spinel CdSe4Y2 by GGA-PBEsol => crystal density 5.128 g cm⁻³, nearest-neighbor distance averaged over all atoms 2.699 Å, cell length a 11.62 Å, mean distance d_avg of the 6 nearest atoms from the Y site 2.833 Å [lab value: a = 11.65 Å (spinel)]
ClF4NSn4 in Cm by HSE06@PBE => computed band gap 2.60 eV
MoN2Ru in Cmc21, (001) biaxial strain, ε = +1% by GGA-PBE => mean density of states in a window of roughly ±0.4 eV centred on EF 0.652 states/eV per atom, E(ε) − E(0) 2.175 meV/atom, avg. in-plane stress (+ = tension) 2.559 GPa
H2Pb in P42/mnm, P = 16 GPa by GGA-PBEsol => volume 11.7 Å^3/atom
Co2Ni2RuSi10 in R3m, (0001) biaxial strain, ε = +1.2% by PET-OMat-S (machine-learned potential) => volume 13.6 Å^3/atom
CoFe2Pt in Cmcm by EAM (force field) => bulk modulus B0 241 GPa
MoCrC2S2 in P2/m by GGA-PBE => ΔEf 0.50 eV per atom
Co3Fe in Pm-3m by r²SCAN => magnetic moment 2.04 μB per atom
ReTe4W in P-6m2, P = 0.5 GPa by r²SCAN => magnetic moment 0.16 μB per atom
GaIn2O6Sc in R3, uniaxial ε_[1-100] = +2%, ε⊥ = 0 by LDA (remark: doubtful) => harmonic mean of the directional hole effective masses 1.957 m_0
SbNbO4 in Cmmm, at 8 GPa by LDA (remark: without LO-TO splitting) => highest Γ-point phonon frequency 665 cm-1
δ-MoN in P63mc, +1.6% biaxial strain in the (0001) plane by GGA-PBEsol => volume 10.1 Å^3/atom [lab value: unstrained MoN (P63mc): volume 10.01 Å³/atom (diffraction)]
Cd3SSeTe in Imm2 by B3LYP => computed minimum vertical band gap 1.647 eV
NiAl2O4 in Fd-3m, -0.75% uniaxial strain along [110] by rigid-ion Morse (force field) => E(ε) − E(0) 0.385 meV/atom, σ (uniaxial, tension positive) -1.749 GPa
CoAg2Al in P3m1, at 5 GPa by LDA (VWN) => mean density of states in a window of roughly ±0.2 eV centred on EF 0.644 states/eV per atom, average Fermi velocity 4.004 10⁵ m/s
Ag3Ni in Pm-3m by GGA-PBEsol => average Fermi velocity 4.938 10⁵ m/s, arithmetic mean of the Voigt and Reuss shear moduli 37.75 GPa, Hill-averaged Young's modulus 103.7 GPa, single-crystal elastic constant C11 161.5 GPa, single-crystal elastic constant C12 124.2 GPa, single-crystal elastic constant C44 60.32 GPa
HfSi4Ti2W in Pm by r²SCAN => cell length a 5.007 Å, b-axis length 3.694 Å, cell length c 6.505 Å, crystal density 7.873 g cm⁻³, nearest-neighbor distance averaged over all atoms 2.486 Å, lattice parameter β (conventional cell) 90.13 °
AlClO in Pmmn by GW (G0W0 from PBE) => computed band gap 8.71 eV
Nb2Ru5Ta2Ti in P4/mmm, (001) biaxial strain, ε = +1.5% by r²SCAN => mean density of states in a window of roughly ±0.2 eV centred on EF 0.918 states/eV per atom, E(ε) − E(0) 7.256 meV/atom, avg. in-plane stress (+ = tension) 4.970 GPa
AgCoCu3 in I4mm, (001) biaxial strain, ε = -0.8% by GGA-PBEsol => volume 12.2 Å^3/atom
WTiN2 in P-3m1, on the lattice of WMoN2 by GGA-PBEsol => nearest-neighbor distance averaged over all atoms 2.157 Å, mean distance d_avg of the 6 nearest atoms from the Ti site 2.146 Å
ordered In0.5Ga0.5N in P-4m2, +1.8% [110]/[001] shear strain by GFN1-xTB (tight binding) (remark: without LO-TO splitting) => highest Γ-point phonon frequency 437 cm-1
cubic BaZrO3 in Pm-3m by GGA-PBEsol => mean clamped-ion dielectric constant 4.944, long-wavelength refractive index n∞ averaged over polarisation directions 2.224, extraordinary minus ordinary refractive index 0.000 [lab value: electronic permittivity 4]
1T-S2Ta by LDA (remark: without LO-TO splitting) => highest Γ-point phonon frequency 383 cm-1 [lab value: S2Ta (2H, P63/mmc): highest zone-centre phonon 400 cm⁻¹ (Raman spectroscopy)]